Computed values

According to PET-OMat-S (machine-learned potential), ordered Rb1.5K0.5S (P-4m2) has a lowest optical phonon frequency at Γ (imaginary shown as negative) of 41.01 1/cm, a direction-averaged lattice contribution to the thermal conductivity at room temperature of 1.292 W/mK, a κ_lat ⊥ c at room temperature of 1.326 W/mK, a lattice thermal conductivity κL along c at room temperature of 1.223 W/mK and an average lattice thermal conductivity of the isotopically pure crystal at room temperature of 1.294 W/mK. At the PET-OMat-S (machine-learned potential) level, Mg4IrPtIn2 (P-6m2) shows a G_Hill of 28.08 GPa, a Young's modulus (Voigt–Reuss–Hill average) of 75.75 GPa, an elastic stiffness constant C11 of 140.8 GPa, an elastic stiffness constant C12 of 98.61 GPa, an elastic stiffness constant C13 of 39.55 GPa and an elastic stiffness constant C33 of 128.8 GPa. According to r2SCAN, LaMgNi2Ga2 (P-3m1) has a formation enthalpy of -0.49 eV per atom. At the r2SCAN level, inverse spinel Mg2SnO4 (Imma) shows a unit cell dimension a of 6.046 Å, a b-axis lattice constant of 6.216 Å, a c lattice constant of 8.596 Å, a ρ of 4.756 g/cc and an average nearest-neighbor distance of 2.019 Å. Measurements on Mg2SnO4 (Fd-3m) find a density of 4.74 g/cm³. At the r2SCAN level, BaRhGe3 (Fmm2) shows an average volume per atom of 21.2 Å³ per atom. According to HSE06, GaAl3N3P (Amm2) (-1% uniaxial strain along [010]) has a computed electronic band gap of 0.43 eV. At the PET-OMat-S (machine-learned potential) level, V3Co6Zn2Ga (Immm) shows a bulk modulus B0 of 193 GPa. At the r2SCAN0 level, LiO (P-6m2) (+3% shear strain between [0001] and [11-20]) shows a computed direct band gap of 5.844 eV. Measurements on unstrained LiO (P63/mmc) find an optical gap of 3.0 eV (powder, 295 K, UV/Vis diffuse reflectance).